compound & space group & case & functional & result & experimental value \\
\hline
monoclinic Al$_{4}$GaYN$_{6}$ & No. 8 & - & PBEsol & calculated band-gap energy 2.69 eV & - \\
α-TeO2 & P41212 & -3.6% uniaxial strain along [110] & HSE06@PBE & calculated band-gap energy 3.84 eV & unstrained TeO2 (P41212): band gap = 3.58 eV (powder, 295 K, diffuse reflectance) \\
orthorhombic CoMgBO$_{4}$ & No. 37 & - & PBE+U & magnetic moment per atom 0.00 μB per atom & - \\
cubic ordered Si$_{0.125}$Ge$_{0.875}$ & No. 215 & +2% biaxial strain in the (110) plane, other dimensions held & Tersoff (force field) & lowest q = 0 optical phonon frequency ν$_{opt}$ (minus sign if imaginary) 154.3 cm^-1 & - \\